Al4B3P7 (#44) was studied in r2SCAN, where its bulk modulus B equals 113 GPa.

Within r2SCAN, HgCd3SeTe3 (Cm) is found to have a formation energy of -0.5 eV per atom.

TaGe2 (P6222) was studied in HSE06, where its DOS within ~0.2 eV of E_F equals 0.305 states/eV per atom, its shear modulus (VRH average) equals 122.6 GPa, its aggregate Young's modulus Y (VRH) equals 296.2 GPa, its elastic constant C11 equals 309.0 GPa, its elastic constant C12 equals 80.39 GPa and its elastic constant C13 equals 80.13 GPa.

Within PBEsol, Ba4CoNi3Ga8 (Cm) is found to have a DOS within ~0.4 eV of E_F of 0.634 states/eV per atom.

calomel (HgCl) was studied in r2SCAN+rVV10, where its volume equals 27 A^3/atom. Experimentally, HgCl (I4/mmm) has a volume of 27.35 Å³/atom (diffraction).

CaLaSe2 (#123) (biaxially strained by -1.5% in the (001) plane) was studied in v2-sregTM, where its DOS within ~0.2 eV of E_F equals 0.338 states/eV per atom and its mean carrier speed at the Fermi energy equals 7.164 10⁵ m/s.

Within PBEsol, ZnRhF6 (P3) is found to have a volume of 12 A^3/atom.

UGe2 (#65) (biaxially strained by +1.5% in the (100) plane) was studied in PBEsol, where its DOS within ~0.2 eV of E_F equals 1.723 states/eV per atom, its spin polarisation of the electronic states near the Fermi level equals 59.32 %, its largest local spin magnetic moment μ_spin equals 1.445 μ_B, its energy difference ΔE with respect to the unstrained lattice equals 3.993 meV atom⁻¹ and its average in-plane stress (tensile positive) equals 2.030 GPa. As measured, unstrained UGe2 (orthorhombic, Cmmm) has an ordered moment of 1.5 μB (single crystal, for U).